Simulation summary

## intermetallic SrZn₂Cu₃ (P6/mmm, No. 191)
PBE results
remark: doubtful: it includes the strain energy of another functional's geometry
formation energy: -0.1 eV per atom

## CaMgCl4 (C2/m)
r2SCAN+rVV10 results
energy of mixing from MgCl2 and CaCl2 in the P-3m1 structure: 22.47 meV/atom

## indium phosphide (InP), (110)-oriented film, about 13 Å thick
PBEsol results
electron affinity: 4.2 eV

## LaVN2F2 (Imma), (110) surface, 5.3 Å film
PW91 results
ionization potential: 5.2 eV

## ordered Zr₀.₄Ti₀.₆N (I4/mmm, No. 139), carbon dopant on a nitrogen site (C_{N}) (next to 1 Ti and 5 Zr), 20% C
rSCAN results
density of states within about 0.4 eV of the Fermi level: 0.385 states/eV per atom

## intermetallic Ru₂Al₃ (I4/mmm, No. 139)
MACE-MPA-0 (machine-learned potential) results
formation energy: -0.7 eV per atom

## fcc Ag, substitutional iron impurity (Fe_{Ag}), 1 in 27
WC results
remark: doubtful
density of states within about 0.4 eV of the Fermi level: 0.392 states/eV per atom

## half-Heusler TiNiSn, neutral nickel vacancy (V_{Ni}), 24-atom cell, from the pure elements
LDA results
remark: doubtful: it includes the strain energy of another functional's geometry
formation energy: 2.6 eV

## KY2AgO4 (C2/m), (010) surface, 8.6 Å film
PBE results
ionization potential: 4.3 eV

## B₃As₂Sb (100) (Imm2, No. 44), 5.2 Å film
LDA results
mean distance to the nearest neighbour: 2.060 Å
distance between the film's outermost nuclei: 3.966 Å
shortest distance between two atoms: 2.011 Å

## cubic BaZrO₃ (Pm3̄m, No. 221), vanadium dopant on a zirconium site, 1 in 8
HSE06 results
remark: doubtful
theoretical widest gap near the Fermi level: 2.910 eV
measured: undoped BaZrO3 (perovskite, Pm-3m): band gap 5.0 eV (powder, optical spectroscopy)

## Mg₂Zn₃SeTe₄ (Cm, No. 8), neutral magnesium vacancy (V_{Mg}) (next to 4 Te), 30-atom cell, from the pure elements
r2SCAN+D3(BJ) results
remark: doubtful: it includes the strain energy of another functional's geometry
formation energy: 4.1 eV

## intermetallic TiNi₃Al₂ (112̄0) (P3̄m1, No. 164), 6.1 Å film
PBE results
remark: doubtful: it includes the strain energy of another functional's geometry
surface energy: 1.8 J/m²

## ordered Zr₀.₅Ti₀.₅Si, (100)-oriented film, about 8 Å thick (on the ordered crystal's own axes), with Ta for the outermost Ti
r²SCAN results
density of states within about 0.2 eV of the Fermi level: 0.550 states/eV per atom

## vanadium tin sulfide (VSnS₄) (C2/m, No. 12)
rVV10 results
mean spacing of the layers: 5.561 Å

## lead selenide (PbSe) (Cmcm, No. 63), 2D sheet, 1 layer
HSEsol results
theoretical smallest direct gap: 1.766 eV
measured: bulk PbSe (rocksalt, Fm-3m): smallest direct gap 0.29 eV (300 K)